DFT results

1T-SnSe2 (P-3m1) / B3LYP (remark: it relaxed far from the starting structure) / computed band gap 1.86 eV; vs expt.: band gap = 1.0 eV (n-type)
TlAsS₂ (No. 14) / r2SCAN+D4 / atomic volume 26.6 Å³/atom; vs expt.: volume = 25.73 Å³/atom (diffraction)
wurtzite CdS (No. 186) / DFT-LDA (remark: of the electrons alone, at long wavelengths) / refractive index (RI) 2.54 / Δn 0.0175; vs expt.: refractive index = 2.5 (greenockite), size of the birefringence = 0.018 (single crystal, at 650 nm)
titanite-type CaSi2O5 (C2/c) / optB88-vdW / computed Eg (direct) 5.20 eV
Co2SiO4 (Pnma) / RPBE (remark: in its own antiferromagnetic order) / magnetization M 0.00 μB per atom
CsCu₂I₃ (No. 63) / HSE06+D3 / formation energy per atom -0.77 eV atom⁻¹
CsHoZnTe₃ (No. 63) / vdW-DF2 / atomic volume 39.4 Å³/atom; vs expt.: volume = 35.31 Å³/atom (153 K, diffraction)
KBO₂ (No. 167) / r2SCAN0 / computed Eg (direct) 7.01 eV